Calculated properties

CsPSn (R3m) | GW (G0W0 from PBE) | calculated direct band gap: 0.911 eV
Cu2S3Si (Cmc2_1), +0.75% biaxial strain in the (010) plane | r2SCAN-L | calculated direct band gap: 1.575 eV [measured: unstrained Cu2S3Si (Cc): band gap = 2.56 eV (powder)]
Pb2BiNbO6 (R3), on the lattice of Sn2BiNbO6 | N12-SX | calculated direct band gap: 3.641 eV
K3RbCl4 (Cmmm) | DD-PBE0 | calculated direct band gap: 8.763 eV
N2ScY (Pmmn), +0.75% biaxial strain in the (001) plane | hybrid DFT (HSE06) | calculated direct band gap: 0.994 eV
BGaP2 (P-4m2), -1% uniaxial strain along [001] | DFT (r2SCAN) | calculated direct band gap: 0.957 eV
Cd4Se3Te (R3m) | hybrid DFT (HSE06) | calculated direct band gap: 0.901 eV
zirconia (Pca2_1) | DFT (LDA) | calculated direct band gap: 3.899 eV [measured: ZrO2 (monoclinic, P21/c): smallest direct gap = 5.3 eV (electron energy loss spectroscopy)]
HgI3 (C2) | DD-r2SCANH | calculated direct band gap: 2.998 eV
Cl3H4NPb (R3) | DD-RSH-CAM | calculated direct band gap: 4.782 eV
PbHg7SSe7 (P3m1) | hybrid DFT (HSE06) | calculated direct band gap: 0.271 eV
cinnabar (HgS) (P3221), +1.6% biaxial strain in the (11-20) plane, other dimensions held | r2SCAN+D3(BJ) | calculated direct band gap: 1.867 eV [measured: unstrained HgS (α (cinnabar, hexagonal), P3121): band gap = 2.0 eV]
AsB5N2P2 (I-4m2), -3% uniaxial strain along [001], other dimensions held | TASK | calculated direct band gap: 0.339 eV
RbMg4As3 (P4/mmm), on the lattice of RbMg4Sb3 | DFT (PBEsol) | calculated direct band gap: 0.939 eV
CsGeTeS2 (P1) | hybrid DFT (HSE06) | calculated direct band gap: 2.200 eV
alpha-boron (R-3m), +1.2% biaxial strain in the (0001) plane | DFT (r2SCAN) | calculated direct band gap: 2.300 eV [measured: B (amorphous): smallest direct gap = 1.38 eV (film, from spectral dependence of imaginary permittivity, optical constants)]